Within GGA-PBEsol, orthorhombic InGaAl2Sb4 (space group Amm2) is found to have an E_f of -0.1 eV atom⁻¹.
tetragonal NiPtAgAl (space group P4mm) was studied in GGA-PBE, where its lowest optical phonon frequency at Γ (imaginary shown as negative) equals 99.13 cm-1.
Ti3N2P2 (space group P21/m) was studied in r²SCAN+rVV10 (remark: doubtful: it includes the strain energy of another functional's geometry), where its E_f equals -1.1 eV atom⁻¹.
cubic GaAs was studied in LAK (remark: without LO-TO splitting), where its top zone-centre optical mode equals 260 cm-1. As measured, GaAs (F-43m) has a highest zone-centre phonon of 268.2 cm⁻¹ (far-infrared ellipsometry).